Simulation summary

PET-MAD-S 1.6 (machine-learned potential) gives NbMo3 (No. 123) a bulk modulus of 162 GPa.
Measurements on HfB2 (P6/mmm) find a bulk modulus of 222 GPa. PBEsol predicts that AlB2-type HfB2 (P6/mmm) has a bulk modulus of 266 GPa.
Experimentally, Lu (P63/mmc) has a bulk modulus of 47.6 GPa (CRC handbook value). PBEsol gives hexagonal close-packed lutetium a bulk modulus of 50 GPa.
PBEsol predicts that RuCuAl2 (P4/mmm) has a bulk modulus of 172 GPa.
PET-OMAD-S (machine-learned potential) predicts that V2MoB6 (No. 166) has a bulk modulus of 262 GPa.
PET-OMAD-S (machine-learned potential) gives LiMg2Ag3 (No. 164) a bulk modulus of 60 GPa.
PET-MAD-S 1.6 (machine-learned potential) predicts that Nb2WCN2 (No. 156) has a bulk modulus of 279 GPa.
When BP (F-43m) is measured, the bulk modulus is 173 GPa (zinc blende, elastic measurements). PBEsol predicts that zinc-blende boron phosphide has a bulk modulus of 169 GPa.
MACE-MPA-0 (machine-learned potential) gives Li6BiSb (No. 123) ((1,1) superlattice) a bulk modulus of 30 GPa.
PBEsol predicts that TaHfC2 (No. 164) has a bulk modulus of 269 GPa.
PBEsol gives TiPdGe (F-43m) a bulk modulus of 150 GPa.
PET-OMAD-S (machine-learned potential) gives TiHfC2 (I41/amd) a bulk modulus of 253 GPa.
Experiment gives ZrC (Fm-3m) a bulk modulus of 206 GPa (298 K). PBE gives B1 zirconium carbide a bulk modulus of 223 GPa.
r2SCAN gives HfPdSi (No. 216) a bulk modulus of 159 GPa.
PET-OMAD-S (machine-learned potential) predicts that NbO (niobium monoxide) (No. 221) (under an applied pressure of 3 GPa) has a bulk modulus of 251 GPa.
PBEsol gives Zr2TiN (No. 194) a bulk modulus of 141 GPa.
MACE-MPA-0 (machine-learned potential) gives CaCd (Pm-3m) (on the lattice of SrCd) a bulk modulus of 13 GPa.
PET-MAD-S 1.6 (machine-learned potential) gives TiHfCP (No. 156) a bulk modulus of 167 GPa.
PBEsol gives NaZnAs (No. 129) a bulk modulus of 43 GPa.
Measurements on NaBr (Fm-3m) find a bulk modulus of 19.6 GPa (single crystal, 298 K, from single-crystal elastic constants). PBEsol gives B1 sodium bromide a bulk modulus of 22 GPa.
PET-MAD-S 1.6 (machine-learned potential) gives L12 YPt3 (No. 221) a bulk modulus of 155 GPa.
PBEsol gives ZnSiN2 (zinc silicon nitride) (No. 156) (+1% equibiaxial strain in (10-10)) a bulk modulus of 172 GPa.
PBEsol predicts that Ru2Pt (P-3m1) has a bulk modulus of 316 GPa.
PET-OMAD-S (machine-learned potential) predicts that CsAu (Pm-3m) has a bulk modulus of 15 GPa.
In experiments on BaSe (Fm-3m), the bulk modulus is 43 GPa (high-pressure x-ray diffraction). PBEsol gives rock-salt BaSe (Fm-3m) (+1% biaxial strain in the (001) plane) a bulk modulus of 37 GPa.
In experiments on NaI (Fm-3m), the bulk modulus is 17.9 GPa (4.2 K). PBE gives NaI (Fm-3m) a bulk modulus of 16 GPa.
PBEsol predicts that AgMo3 (No. 221) has a bulk modulus of 244 GPa.
PET-OMAD-S (machine-learned potential) predicts that layered LiRhO2 has a bulk modulus of 121 GPa.
PET-OMAD-S (machine-learned potential) gives CuIr (No. 187) a bulk modulus of 250 GPa.
PET-OMAD-S (machine-learned potential) gives SrCaO2 (P4/mmm) a bulk modulus of 98 GPa.
When HgSe (F-43m) is measured, the bulk modulus is 50 GPa. PBEsol predicts that zinc-blende mercury selenide has a bulk modulus of 52 GPa.
SevenNet-l3i5 (machine-learned potential) gives W2IrAg (No. 25) a bulk modulus of 278 GPa.